First-principles data

crystal & space group & system & method & computed G₀W₀ gap [eV] & experimental value \\
\hline
NaSnTeI & Pmm2, orthorhombic & gap: G0W0, wavelength: 1064, thickness: 500 & derived from G₀W₀@r2SCAN & 0.70 & - \\
LaOS & C2/m, monoclinic & - & derived from G₀W₀@r2SCAN & 3.87 & LaOS (Cmce): optical gap 2.56 eV (the onset of absorption within the sulphur pairs, at an unstated temperature, by diffuse reflectance, on a powder) \\
Hf$_{2}$Ge$_{2}$Te$_{5}$Se & Cm, monoclinic & gap: G0W0, wavelength: 1064, thickness: 500 & derived from G₀W₀@r2SCAN & 0.67 & - \\
ScAsP$_{4}$ & P2$_{1}$/m, monoclinic & - & derived from G₀W₀@r2SCAN & 0.73 & - \\
SnS & Pnma, orthorhombic & - & derived from G₀W₀@r2SCAN & 1.07 & band gap 1.1 eV \\